lithium scandium fluoride (Li₃ScF₆) in P321, no. 150 by DFT-r2SCAN => compression modulus 58 GPa
RbLiGeF₆ in F4̄3m, no. 216 by DFT-r2SCAN => calculated density 3.68 g/cm3, E_hull (compound itself excluded from the hull) 60 meV/atom, cohesion energy 4.20 eV/atom
cubic perovskite CsTaO₃ by DFT-r2SCAN => calculated density 8.65 g/cm3, cohesion energy 6.05 eV/atom
thallium copper thorium telluride (Tl₂Cu₂ThTe₄) in C2/m, no. 12 by DFT-HSE06 => calculated smallest direct gap 1.04 eV
CaSn(AsO₄)₂ in C2/m, no. 12 by DFT-r2SCAN => calculated density 4.46 g/cm3, E_hull (compound itself excluded from the hull) 36 meV/atom, cohesion energy 4.70 eV/atom
RhAsO in Pca2₁, no. 29 by r²SCAN+rVV10 => main component V_zz of the arsenic EFG tensor 24.76 10²¹ V/m², η_Q(As) 0.15, ν_NQR(⁷⁵As) 93.45 MHz, ⁷⁵As quadrupolar coupling constant C_Q 186.21 MHz
rubidium boride (RbB₆) in Pm3̄m, no. 221 by DFT-r2SCAN => calculated density 3.22 g/cm3, E_hull (compound itself excluded from the hull) -9 meV/atom, cohesion energy 5.42 eV/atom, density of states at the Fermi level 0.19 per eV per atom
magnesium germanide (Mg₃Ge) in Fm3̄m, no. 225 by DFT-r2SCAN => volume 20.7 Å³/atom
lanthanum rhodium hydride (LaRhH₃) in Pm3̄m, no. 221 by isotropic Eliashberg theory in PBEsol => isotropic Migdal–Eliashberg critical temperature 2.0 K
thallium niobium oxide (TlNbO₃) in P4mm, no. 99 by DFT-r2SCAN => formation enthalpy -2.30 eV/atom
Li2CuAlSi2 in P-4m2 by DFT-r2SCAN => r2SCAN square-wire resistivity ρ (w = 8 nm, T = 300 K) 24.5 μΩ cm
Si₂N₂ICl in Pc, no. 7 by r²SCAN+rVV10 => volume 19.7 Å³/atom
Mg2IrH3 in Fmmm by r²SCAN with the coupling to phonons => linear specific heat coefficient at the r2SCAN level 1.58 mJ/(mol K²)
silver vanadium oxide (AgV₂O₆) in P1̄, no. 2 by r²SCAN+rVV10 => volume 11.4 Å³/atom
BaNi2Ge in R-3m by DFT-r2SCAN => net spin moment 0.00 μB per atom
ScOF in Pmmn, no. 59 by DFT-HSE06 => calculated electronic band gap 6.50 eV
CsCeCuS3 in Cmcm by DFT-r2SCAN => formation enthalpy -1.63 eV/atom
MgPdSn in P4/nmm by DFT-r2SCAN => formation enthalpy -0.48 eV/atom
RaNbO3 in Pm-3m by DFT-r2SCAN => ratio of the two largest principal plasma energies (smaller/larger) 1, CIELAB a* − b* 40
CsCl-type MgPd in Pm-3m by DFT-r2SCAN => formation enthalpy -0.72 eV/atom
KNa2CuO2 in I4mm by r²SCAN+rVV10 => calculated density 3.03 g/cm3, E_hull (compound itself excluded from the hull) 6 meV/atom, cohesion energy 3.42 eV/atom
Li-Sc-Zn compound LiScZn₄ in Pmmm, no. 47 by r²SCAN+rVV10 => calculated density 5.45 g/cm3, E_hull (compound itself excluded from the hull) 53 meV/atom, cohesion energy 2.35 eV/atom, density of states at the Fermi level 0.32 per eV per atom
scandium niobium tungsten selenide (ScNb₃WSe₈) in P6₃/mmc, no. 194 by DFT-r2SCAN => formation enthalpy -1.12 eV/atom
CuInGe₂P₄ in I4̄2m, no. 121 by DFT-HSE06 => calculated electronic band gap 0.36 eV
Nb2O5 in Pbam by DD-r²SCANH with spin-orbit coupling => offset of the lowest direct gap above the band gap computed with DD-r²SCANH 0.02 eV
barium bismuth oxide (Ba₂BiO₄) in I4/mmm, no. 139 by DFT-r2SCAN => volume 18.4 Å³/atom
cesium thorium chloride (Cs₂ThCl₆) in P3̄m1, no. 164 by DFT-HSE06 => calculated smallest direct gap 6.34 eV
actinium silver antimonide (AcAgSb₂) in Imm2, no. 44 by DFT-r2SCAN => formation enthalpy -0.82 eV/atom
beryllium titanium oxide (BeTiO₃) in R3̄c, no. 167 by DFT-HSE06 => volume 8.9 Å³/atom
Rb2SnO2 in P212121 by DFT-HSE06 => calculated electronic band gap 3.08 eV
alpha-LiMgN in F4̄3m, no. 216 by DFT-r2SCAN (remark: without LO-TO splitting) => highest-frequency Γ mode without LO–TO splitting 498 cm^-1
AsPO₄ in Cm, no. 8 by DFT-r2SCAN => volume 13.1 Å³/atom; vs observed: AsPO4 (Pnma): volume = 12.71 Å³/atom (diffraction)